Computed values

an ordered Ta0.5Nb0.5N(11-20) slab (P-6m2) (slab thickness = 4.4 Å) was studied in PBEsol, where its surface energy σ equals 2.82 J/m2.

Within PBEsol, ordered CuAl0.5Ga0.5S2 (I-4) is found to have a formation energy of -0.73 eV atom⁻¹.

The neutral Zr vacancy (VZr) in Zr2Ta3 (R-3m) (zirconium-rich, 35 atoms/cell) was studied in PBE (remark: doubtful: it includes the strain energy of another functional's geometry), where its ΔEf equals -0.11 eV.

In-site Cd (CdIn) in Ni3InBi (P-6m2) (site fraction 1/6) was studied in PET-OMat-S (machine-learned potential), where its ΔE_sub equals 0.60 eV.

Zr3GeO8 (I-42m) was studied in HSE06, where its computed maximum gap around the Fermi energy equals 5.759 eV and its computed ε(lowest unoccupied) − ε(highest occupied) equals 5.759 eV.

Measurements on ZnGeN2 (Pna21) find a volume of 11.40 Å³/atom (diffraction). ZnGeN2 (P2_1/c) was studied in r2SCAN, where its average volume per atom equals 11.9 Å^3/atom.

Within LDA (VWN), an A-La2O3(0001) slab (slab thickness = 18.1 Å) (remark: doubtful: it includes the strain energy of another functional's geometry) is found to have a surface energy σ of 0.95 J/m2.

Within MACE-MPA-0 (machine-learned potential), FeCoO2 (P4/mmm) (remark: not the ground state) is found to have an average volume per atom of 10.6 Å^3/atom.

Within PBEsol, a neutral W vacancy (next to 1 Ge and 9 Si) in W4Ge3Si5 (Amm2) (24-atom cell, from the pure elements) is found to have a ΔEf of 3.30 eV.

The neutral P vacancy (VP) (next to 2 Mo and 4 Ta) in TaWMoP3 (Amm2) (30-atom supercell, elemental reference states) was studied in PET-OMat-S (machine-learned potential), where its ΔEf equals 3.51 eV.

Within SevenNet-0 (machine-learned potential), Pb2ZrTiO6 (Amm2) is found to have a formation energy of -2.40 eV atom⁻¹.

K2HCl (R-3m) was studied in PET-OMAD-S (machine-learned potential), where its formation energy equals -1.09 eV atom⁻¹.